HfLiAu3Hg [Cm, #8] was studied in HISS, where its average volume per atom equals 18 Å³/atom.
AgBO2 [I-42d] was studied in PBEsol, where its average volume per atom equals 9 Å³/atom.
Within r²SCAN, SrPtGa [P-6m2, #187] is found to have an average volume per atom of 24 Å³/atom.
Within PBEsol, CrMoPt2Pd2 [Pmm2] is found to have an average volume per atom of 14 Å³/atom.
KAlS2 [C2/c, #15] was studied in PET-OMat-S (machine-learned potential), where its average volume per atom equals 28 Å³/atom.
Within PBEsol, Ag3TeSe3Br [R3m] is found to have an average volume per atom of 27 Å³/atom.
TbNi2B2C [I4/mmm, #139] was studied in PBEsol, where its average volume per atom equals 10 Å³/atom. Measurements on it find a volume of 10.96 Å³/atom (diffraction).
YZnGa3 [I4mm, #107] was studied in PBEsol, where its average volume per atom equals 18 Å³/atom.
SrO3 [Aea2, #41] was studied in SevenNet-0 (machine-learned potential) (remark: doubtful: it relaxed to a cell whose proportions differ from the given one's by over 8%), where its average volume per atom equals 15 Å³/atom.
Within PET-OMat-S (machine-learned potential), Cs2NpBr6 [Fm-3m, #225] is found to have an average volume per atom of 42 Å³/atom.
Within HSE06, Y3Sc5C2N2S4 [Cm, #8] is found to have an average volume per atom of 16 Å³/atom.
Y2VAsO8 [I-4m2] was studied in MS2, where its average volume per atom equals 13 Å³/atom.
TiIrGe [P-6m2] was studied in mBEEF, where its average volume per atom equals 15 Å³/atom.
Be2Ag4SiGeTe8 [Amm2, #38] was studied in PBEsol, where its average volume per atom equals 28 Å³/atom.
Y2Fe2CSi2 [C2/m, #12] was studied in HISS, where its average volume per atom equals 15 Å³/atom.
Within r²SCAN, Ti3Pd7 [C2/m, #12] is found to have an average volume per atom of 15 Å³/atom.
Ca3As2P [P-62m, #189] was studied in HSE06, where its average volume per atom equals 26 Å³/atom.
Sc3Zr2Co2 [C2/m] was studied in r²SCAN, where its average volume per atom equals 20 Å³/atom.
Within MACE-MPA-0 (machine-learned potential), double perovskite strontium cobalt tungstate [I4/m, #87] (remark: not the ground state) is found to have an average volume per atom of 13 Å³/atom. In the lab, Sr2CoWO6 (P21/c) shows a volume of 12.39 Å³/atom (diffraction).
Within HISS, Si4CSn3 [Cm] is found to have an average volume per atom of 20 Å³/atom.
Within r²SCAN, Mg4Zn3NiO8 [P3m1] is found to have an average volume per atom of 12 Å³/atom.
BaSr3Hf2Se8 [Pm, #6] was studied in r²SCAN, where its average volume per atom equals 32 Å³/atom.
Zn2Sn2As2PSb [P1, #1] was studied in SevenNet-0 (machine-learned potential), where its average volume per atom equals 27 Å³/atom.
AlSCl [P3m1, #156] was studied in HSE06+D3, where its average volume per atom equals 24 Å³/atom.
MnNi4Si5Ge [Cm, #8] was studied in r²SCAN, where its average volume per atom equals 14 Å³/atom.
NbIr4Al5 [P4/mmm, #123] was studied in r²SCAN, where its average volume per atom equals 14 Å³/atom.
CdHg2STe2 [Imm2, #44] was studied in PET-OMat-S (machine-learned potential), where its average volume per atom equals 33 Å³/atom.
TiFe2Zn20 [Fd-3m, #227] was studied in PBEsol, where its average volume per atom equals 14 Å³/atom.
Ca2H3Br [P-3m1, #164] was studied in PBEsol, where its average volume per atom equals 14 Å³/atom.
BaSrSi [F-43m] was studied in MACE-MPA-0+D3(BJ) (machine-learned potential), where its average volume per atom equals 37 Å³/atom.
Ag2Zn2TeO6 [C2/m] was studied in PBEsol, where its average volume per atom equals 14 Å³/atom.
Hf2TiSiGe [Pmc21, #26] was studied in optB88-vdW, where its average volume per atom equals 18 Å³/atom.